First-principles data

Formula & Space group & Case & lab value & Method & Remark & Result \\
\hline
La2Cu2O5 & Pbam & - & - & r2SCAN & - & density 7.21 g/cm³; energy above competing phases 13 meV/atom; cohesive energy 5.71 eV/atom \\
LaMgAl4 & F-43m & - & - & r2SCAN & - & mean energy of a set of vacancies 0.59 eV \\
natisite-type Na$_{2}$TiGeO$_{5}$ & - & - & - & r2SCAN & - & energy of formation -2.4 eV/atom \\
Zn2C8O8N12H20BrCl3 & P1 & - & - & HSE06+D3 & - & theoretical least direct gap 6.07 eV; theoretical band gap with spin-orbit coupling 5.90 eV; density 2.16 g/cm³; energy above competing phases 22 meV/atom \\
Ba$_{3}$SrSb$_{2}$O$_{9}$ & P6$_{3}$/m, no. 176 & - & - & r2SCAN & - & electronic permittivity by r2SCAN 3.55 \\
GaSb$_{2}$Te$_{2}$Cl$_{4}$ & P$\bar{1}$, no. 2 & - & - & HSE06 & - & theoretical band gap 1.1 eV \\
Sr(NO3)2 & Pa-3 & - & - & a fit to the RPA's screening (on r2SCAN's bands) & - & inverse range of the screening 1.41 Å⁻¹ \\
ordered CuBSe$_{0.5}$S$_{1.5}$(11$\bar{1}$) surface & C2, no. 5 & - & - & r2SCAN & - & surface energy 0.3 J/m2 \\
M-fergusonite SmNbO$_{4}$(010) surface & - & - & - & HSE06, as a correction to r2SCAN+rVV10 & 4f levels left out & ionisation energy by HSE06 8.21 eV; electron affinity by HSE06 2.99 eV \\
ordered Mg$_{0.5}$Hg$_{0.5}$Te & R3m, no. 160 & As dopant on a Te site & - & r2SCAN+rVV10, against HSE06's band edges & - & defect's donor level, below the conduction-band bottom 0.98 eV; defect's acceptor level, above the valence-band top 0.05 eV; defect's deepest level, from the nearer band edge 0.05 eV \\
Hf$_{3}$Co$_{8}$Cu(11$\bar{2}$0) surface & R3m, no. 160 & - & - & r2SCAN & - & surface energy 2.5 J/m2 \\
LaScNiP$_{2}$ & P6$_{3}$mc, no. 186 & - & - & r2SCAN & - & volume 19 Å³/atom \\
In$_{16}$Nb$_{15}$ReO$_{48}$ & R3, no. 146 & - & - & HSE06 & - & theoretical band gap 0.0 eV \\
Zr$_{3}$CuO(010) surface & Cmcm, no. 63 & - & - & r2SCAN & - & surface energy 1.6 J/m2 \\
Zr$_{2}$TiN$_{3}$ & Immm, no. 71 & C in dilute solid solution & - & PBEsol & - & heat of solution of C on N's site -0.89 eV; heat of solution of C on N's site at saturation 0.01 eV; change of volume by one atom of C on N's site 1.8 Å³ \\
pyrite-type PdSe$_{2}$ & - & - & PdSe2 (layered pentagonal, Pbca): band gap = 0.5 eV (optical transmission and reflection) & r2SCAN & - & theoretical band gap 0.0 eV \\